DFT results

GaAl5SbAs5 (space group Pm)
functional: SevenNet-l3i5 (machine-learned potential)
longitudinal sound velocity v_l (polycrystalline): 5.039 km/s
transverse wave speed c_T in a polycrystalline solid: 2.727 km/s
elastic-constant Debye temperature T_D: 310.6 K

GeSn (space group P63mc, no. 186), (11-20) facet, 8.6 Å film, hydrogen-capped
functional: PET-OMat-S (machine-learned potential)
γ (relative to bulk and molecular H2): 0.344 J/m^2

HfO7SiY2 (space group Cm, no. 8), neutral O vacancy (site 1 of 5), 33-atom cell, from the pure elements
functional: PBEsol
formation energy E_f: 6.72 eV

S3Sn2Te (space group Pmc21, no. 26)
functional: LDA
ΔH_f: -0.45 eV/atom

rutile-type manganous fluoride, (001) facet, 6.6 Å film
functional: PBEsol+U
remark: not the ground state
γ_surf: 0.80 J/m^2

Cd2HgSeTe2 (space group P3m1, no. 156), (11-20) facet, 6.7 Å film
functional: r2SCAN
VBM depth below vacuum: 5.43 eV

Bi4GeSe4SnTe4, two-dimensional structure
functional: PBEsol
lattice parameter along the a axis: 4.204 angstrom
b-axis length: 7.292 angstrom
thickness between the outermost atoms: 10.83 angstrom

Pt3Se4Te2 (space group C2/m)
functional: PBEsol
remark: doubtful: it relaxed to a cell whose proportions differ from the given one's by over 8%
mean density of states in a window of roughly ±0.2 eV centred on E_F: 0.320 states/eV per atom

dibarium nitride (space group R-3m, no. 166), (11-20) facet, 4.0 Å film
functional: PBE
theoretical band-gap energy: 0.00 eV
experiment: bulk Ba2N (R-3m): band gap 0 eV (metallic, no gap)

Ge3N8Si3 (space group P-6, no. 174), neutral Si-on-Ge antisite defect, 28-atom cell, from the pure elements
functional: r2SCAN
remark: doubtful: it includes the strain energy of another functional's geometry
formation energy E_f: -2.58 eV

BeCd2Mg2Te5 (space group R3m, no. 160)
functional: PBE
lattice parameter along the a axis: 4.505 angstrom
unit cell dimension c: 55.93 angstrom

Ge2N4Si (space group I-42d, no. 122), neutral Li interstitial, 28-atom cell, from the pure elements
functional: PBE+D3(BJ)
formation energy E_f: 2.41 eV